Calculations on ordered Ga0.8Al0.2N in I-4, No. 82 with MACE-MPA-0 (machine-learned potential) yield a volume per atom of 11.5 Å³/atom.

With r²SCAN, we obtain for ZrCl4 in P2/c (remark: doubtful) an effective mass of electrons of 3.23 m₀.

With GGA-PBE, we obtain for Mg3Sb2 in P-3m1 a volume per atom of 26.6 Å³/atom. Measurements on Mg3Sb2 (P-3m1) find a volume of 26.18 Å³/atom (diffraction).

Calculations on rock-salt EuS in Fm-3m, No. 225 (under uniaxial strain of +0.8% in the [111] direction) with GGA-PBE (remark: doubtful) yield an average DOS within approximately ±0.2 eV of the Fermi level of 0.723 states/eV per atom and a DOS spin polarization near E_F of 83.05 %.

With PET-OMat-S (machine-learned potential), we obtain for ordered Ge0.5SiSn0.5C in Imm2, No. 44 a compression modulus of 93 GPa.

With LDA, we obtain for ordered MoSSe0.5Te0.5 in P3m1, No. 156 (under biaxial strain of -3% in the (0001) plane) a calculated electronic band gap of 0.35 eV.

Calculations on Cs2TlFeF6 in Fm-3m, No. 225 with GGA-PBE yield a volume per atom of 20.6 Å³/atom.

Calculations on a free-standing 2D crystal of PbO (uniaxial strain of +6% in the sheet plane, transverse to the shortest primitive vector) with GGA-PBE yield an electron affinity of 2.02 eV.

With HSE06@PBE, we obtain for T1-phase NaNbO3 a calculated minimum direct band gap of 3.642 eV. In experiments on NaNbO3 (Pbcm), the smallest direct gap is 4.45 eV (295 K, spectroscopic ellipsometry).

Calculations on L10 NiPt in P4/mmm, No. 123 with WC yield an average DOS within approximately ±0.2 eV of the Fermi level of 1.507 states/eV per atom, an average Fermi velocity of 3.139 10⁵ m/s, a DOS spin polarization near E_F of -40.68 % and a highest spin moment of any atom of 0.677 μ_B. In experiments on Ni0.5Pt0.5 (alloy, Fm-3m), the ordered moment is 0.28 μB (for Ni, magnetic diffuse neutron scattering).

Calculations on CdMnO2 in R-3m (+2.25% biaxial strain in the (0001) plane, other dimensions held) with GGA-PBE (remark: not the ground state) yield a calculated electronic band gap of 0.00 eV.

With GGA-PBEsol, we obtain for MoP2 in C2/m, No. 12 (under uniaxial strain of +2% in the [010] direction) a distance from P to its farthest first-shell neighbor of 2.743 angstrom and an average lateral strain of -0.331 %.

Calculations on Y3GaO6 in R3 with MACE-MPA-0+D3(BJ) (machine-learned potential) (remark: without LO-TO splitting) yield a highest-frequency Γ mode without LO–TO splitting of 597 cm-1.

With LDA, we obtain for ordered Ba0.5Sr0.5TiO3 in Cm, No. 8 a calculated minimum direct band gap of 2.554 eV. As measured, Ba0.5Sr0.5TiO3 (alloy, Pm-3m) has a smallest direct gap of 3.96 eV (film, optical transmittance).

With MACE-MPA-0 (machine-learned potential), we obtain for ordered LaGa0.5In0.5O3 in P4/mmm, No. 123 (remark: without LO-TO splitting) a highest-frequency Γ mode without LO–TO splitting of 787 cm-1.

Calculations on Al2CS in R3m, No. 160 with MACE-MPA-0 (machine-learned potential) yield a compression modulus of 100 GPa.

With GGA-PBE, we obtain for Sc2GeSiO7 in Cm, No. 8 (remark: doubtful) a reciprocal of the direction-averaged inverse hole effective mass of 2.992 m₀.

With LDA, we obtain for PtLiSi in F-43m a volume per atom of 14.9 Å³/atom.

Calculations on ordered ZrGa1.5Al1.5 in I-4m2, No. 119 with GGA-PBEsol yield a lattice parameter a of 3.969 angstrom, a c lattice constant of 17.08 angstrom, a density of 5.833 g cm⁻³, a nearest-neighbor distance averaged over all atoms of 2.809 angstrom, a minimum distance from Al to its nearest neighbors of 2.807 angstrom and a distance from Al to its farthest first-shell neighbor of 3.012 angstrom.

Calculations on Sr3Nb2S7 in C2/m, No. 12 with PET-OMat-S (machine-learned potential) yield a lowest zone-centre optic mode frequency (negative when imaginary) of -28.14 cm-1.

Calculations on Cr2OTeCl2 in Pmm2, No. 25 with GGA-PBE yield a net magnetic moment μ of 1.09 μB/atom.

Calculations on NbCo2Al in P4/mmm, No. 123 with GGA-PBE (remark: without LO-TO splitting) yield a highest-frequency Γ mode without LO–TO splitting of 335 cm-1.

Calculations on HfTi3O8 in Cm (+2.25% shear strain between [100] and [010]) with GGA-PBEsol yield a calculated electronic band gap of 2.92 eV.

With LDA (VWN), we obtain for Co3Pd in Imm2 (spins alternating (100) planes) (remark: doubtful: it includes the strain energy of another functional's geometry) an energy difference ΔE relative to the calculation started from ferromagnetic (FM) order of 244.1 meV per Co atom.